According to PBE, t-ZrO$_2$ has a computed largest E$_g$ near the Fermi energy of 4.017 eV and a computed gap between the highest occupied and lowest unoccupied levels of 4.017 eV. In experiments on it, the band gap is 5.8 eV (tetragonal).
According to HSE06, hexagonal tungsten molybdenum sulfide (WMoS$_4$) [P$\bar{6}$m2] (under +3% of biaxial strain in the (0001) plane) has a computed largest E$_g$ near the Fermi energy of 0.921 eV and a computed gap between the highest occupied and lowest unoccupied levels of 0.921 eV. In the lab, unstrained WMoS4 (alloy, P63/mmc) shows a band gap of 1.4 eV (photoluminescence at ambient conditions).
At the PBEsol level, the neutral P self-interstitial in orthorhombic Al$_4$PAs$_3$ [Amm2] (64-atom cell) shows a computed largest E$_g$ near the Fermi energy of 0.779 eV and a computed gap between the highest occupied and lowest unoccupied levels of 0.050 eV.
According to PBE, Pb substituting for Ga (site 3 of 3) in Ga3AlAs2P2 [P1] (1 in 12) (remark: doubtful: the moment doesn't fit the electron count, so bands are partly filled on this k-mesh) has a computed largest E$_g$ near the Fermi energy of 0.788 eV and a computed gap between the highest occupied and lowest unoccupied levels of 0.000 eV.